Calculated properties

Ga₂InAgLa (space group Imm2) by HSE06 hybrid DFT → mean atomic volume 22 A^3/atom
ScYP (space group I4/mmm) by HSE06 hybrid DFT → mean atomic volume 21 A^3/atom
Pb₃SrS₄ (space group R3̄m), +1% uniaxial strain along [1-100] by mBEEF → mean atomic volume 27 A^3/atom
hafnium germanate (space group Cmmm), at 5 GPa by SevenNet-0 (machine-learned potential) → mean atomic volume 11 A^3/atom; vs experiment: HfGeO4 (I41/a) at ambient pressure: volume = 10.34 Å³/atom (diffraction)
CdMgS₂ (space group R3m), +1% uniaxial strain along [0001] by WC → mean atomic volume 24 A^3/atom
PbSnZn2Te4 (space group I-4) by BEEF-vdW → mean atomic volume 38 A^3/atom
TlKS₂ (space group P6̄m2) by TPSSh → mean atomic volume 31 A^3/atom
Al₂GaScN₄ (space group P2/m) by DFT-LDA → mean atomic volume 9 A^3/atom
CuAg₂ (space group I4/mmm) by DFT-LDA → mean atomic volume 14 A^3/atom
NaYSe₂ (space group P3̄m1) by r2SCAN meta-GGA → mean atomic volume 26 A^3/atom
Fe₂Y₂CSi₂ (space group C2/m), at 3 GPa by DFT-LDA → mean atomic volume 14 A^3/atom
NiZr₃O (space group Cmcm), +1.5% biaxial strain in the (010) plane by HSE06 hybrid DFT → mean atomic volume 16 A^3/atom
rock-salt zinc sulphide by HSE06 hybrid DFT → mean atomic volume 16 A^3/atom; vs experiment: ZnS (P63mc): volume = 19.81 Å³/atom (diffraction)
Sn₄SSe₂Te (space group P2/m) by r2SCAN meta-GGA → mean atomic volume 28 A^3/atom
V₂TaSiC₄ (space group P3m1) by PET-OMat-S (machine-learned potential) → mean atomic volume 12 A^3/atom
RaRbF₆ (space group Pm3̄) by r2SCAN+SOC → mean atomic volume 17 A^3/atom